Computed values

crystal	symmetry	system	theory	result	experimental value
Ga<sub>3</sub>InN<sub>4</sub> (010)	Cm	5.0 Å film	PBE	average distance from each atom to its closest neighbor 1.927 Å; slab thickness between the outermost nuclei 3.567 Å; smallest interatomic separation 1.862 Å	-
alpha-lead fluoride (001)	Pnma	7.8 Å film	HSE06@PBE	calculated smallest direct gap 5.872 eV	bulk PbF2 (CaF2 type, Fm-3m): band gap = 5.0 eV (approximate)
carbon (C)	R-3m	2D sheet, 2 layers	LDA	WF 4.64 eV	C (graphene monolayer, P63/mmc): work function = 4.4 eV (monolayer, UPS)
Ge11Si	P1	neutral Ge vacancy (site 3 of 11), 24-atom cell, Si-rich	PET-MAD-S 1.6 (machine-learned potential)	ΔE<sub>f</sub> 3.08 eV	-
V2MoRu	Fm-3m	-	PBEsol	D(E) averaged from about 0.2 eV below to about 0.2 eV above E<sub>F</sub> 0.524 states/eV per atom	-
Al<sub>2</sub>AsSb	R3m	neutral oxygen interstitial defect, 28-atom cell	PBEsol	largest host-atom relaxation distance 0.576 Å	-
germanium diselenide (GeSe<sub>2</sub>)	I-42d	substitutional chlorine impurity at the selenium site, 1 in 16	PBE	unit-cell parameter a 6.078 Å; c-axis length 9.807 Å; mean dopant–neighbour distance over the 2 closest atoms 2.449 Å; ΔV<sub>atom</sub>/V<sub>atom</sub> 2.429 %	-
tetragonal ordered In0.25Ga0.25Al0.5N	I-4, no. 82	(100) surface plane, 11.3 Å film	r2SCAN	average distance from each atom to its closest neighbor 1.883 Å; slab thickness between the outermost nuclei 10.59 Å; smallest interatomic separation 1.510 Å	-